Computed values

Q: What does r²SCAN+U give for MoAlO<sub>3</sub> (P2<sub>1</sub>/m)?
A: The volume is 11.9 Å³ per atom.

Q: What does r²SCAN give for cerium monosilicide (Pnma)?
A: The volume is 24.4 Å³ per atom.
As measured, CeSi (Pnma) has a volume of 24.42 Å³/atom (diffraction).

Q: What does r²SCAN give for W<sub>3</sub>I<sub>7</sub> (P2<sub>1</sub>/c)?
A: The volume is 40.2 Å³ per atom.

Task: estimate the r²SCAN result for InAuNd (P-62m).
Answer: volume 24.3 Å³ per atom
Experiment gives InAuNd (P-62m) a volume of 23.64 Å³/atom (diffraction).

Q: What does HSEsol give for SnZn<sub>17</sub>Mg<sub>18</sub>Se<sub>18</sub>S<sub>18</sub> (P3m1)?
A: The volume is 22.7 Å³ per atom.

Q: What does r²SCAN give for CdCuAgSiS<sub>4</sub> (I-4)?
A: The volume is 20.6 Å³ per atom.

Task: estimate the r²SCANh result for Sc<sub>4</sub>Nb<sub>4</sub>P<sub>8</sub>O<sub>48</sub>S<sub>3</sub>Se (P1).
Answer: volume 14.5 Å³ per atom

Q: What does r²SCAN give for GaInSe<sub>3</sub> (P6<sub>1</sub>)?
A: The volume is 27.3 Å³ per atom.

Q: What does r²SCAN+rVV10 give for β-lithium orthovanadate?
A: The volume is 10.4 Å³ per atom.
In the lab, it shows a volume of 10.65 Å³/atom (diffraction).

Q: What does r²SCAN+rVV10 give for AuBi<sub>3</sub>Se<sub>2</sub> (Cmmm)?
A: The volume is 26.9 Å³ per atom.

Q: What does r²SCAN give for In<sub>2</sub>Zn<sub>5</sub>Ba<sub>3</sub>O<sub>11</sub> (F-43m)?
A: The volume is 14.2 Å³ per atom.
Experiment gives it a volume of 14.19 Å³/atom (diffraction).

Q: What does r²SCAN give for LaMnGe2 (P21/m)?
A: The volume is 21.4 Å³ per atom.

Q: What does GGA-PBEsol give for La2Cu2In (P4/mbm)?
A: The volume is 23.2 Å³ per atom.
In experiments on it, the volume is 24.39 Å³/atom (diffraction).

Q: What does HSE06 give for zinc metasilicate (Cmme)?
A: The volume is 14.0 Å³ per atom.
When ZnSiO3 (C2/c) is measured, the volume is 11.05 Å³/atom (diffraction).

Q: What does r²SCAN+rVV10 give for K2AgVSe4 (Fddd)?
A: The volume is 28.0 Å³ per atom.
Measurements on it find a volume of 28.67 Å³/atom (diffraction).

Task: estimate the r²SCAN result for GaAu (Pnma).
Answer: volume 17.8 Å³ per atom
In the lab, it shows a volume of 17.14 Å³/atom (diffraction).